First-principles data

Compound; Space group; Case; Method; Remark; Calculated bandgap energy [eV]; lab value
Zr3NbC4; Pmmm; -; HSE06; -; 0.00; -
B2 VRu; Pm-3m; -3% biaxial strain in the (111) plane, other dimensions held; rSCAN; -; 0.00; unstrained VRu (CsCl type, Pm-3m): band gap 0 eV (a metal, no gap)
BeMgCd2Te4; P-42m; -; LDA; -; 1.29; -
Ti3Te5Se; R3; -; HSE06; -; 0.00; -
ordered Mg0.25Cd0.25Hg0.5Te; P3m1; -; r2SCAN+SOC; -; 0.15; -
ordered Sn0.125Si0.375Ge0.5; Pm; -; LAK; -; 0.86; -
BeGeN2; I-42d; -; LDA; -; 3.14; BeGeN2 (Pmc21): band gap 4.9 eV (powder, diffuse reflectance)
MoW2C2Si; Cm; -; LDA; -; 0.00; -
Sn2AuNi2; P3m1; at 9 GPa; HSE12; -; 0.00; -
MgMoSe4; C2/c; -3% biaxial strain in the (010) plane; HSE06; -; 0.00; -
AsNO; P-4; -; r2SCAN; -; 2.28; -
GaCr; P213; -; HSE06; "not the ground state; doubtful"; 0.00; -
AgInTe2; I-42d; at 2 GPa; HISS; -; 1.49; AgInTe2 (I-42d) at ambient pressure: band gap 0.96 eV
Na3TeF; Pm-3m; biaxially strained by -1.6% in the (001) plane; HSE06; -; 3.20; -
Rb2Ca2SbBi; P4mm; -; LDA; -; 1.36; -
FeAs2; I4/mcm; -; PBEsol; -; 0.00; FeAs2 (marcasite, Pnnm): band gap 0.2 eV
RhZr2; I4/mcm; -; HSE06; -; 0.00; band gap 0 eV (a metal, no gap)
ordered Rb2S0.5Te0.5; R-3m; -; PBEsol0; -; 3.26; -
Pb3Si5Ge8; R3m; using the Sn3Si5Ge8 cell parameters; PBEsol; -; 0.00; -
GaIn2NAs2; Imm2; -; HSE06; -; 0.00; -
WZrHf2N4; P3m1; -; HSE06; -; 0.00; -
SnHgAg2S4; I-42m; uniaxial [001] strain of -1%; HISS; -; 1.53; unstrained SnHgAg2S4 (orthorhombic): band gap 1.38 eV (298 K)
Ga2NP; P-4m2; -; HSE06; -; 1.39; -
CsRbH4P2; Pm; -; B3PW91; -; 3.38; -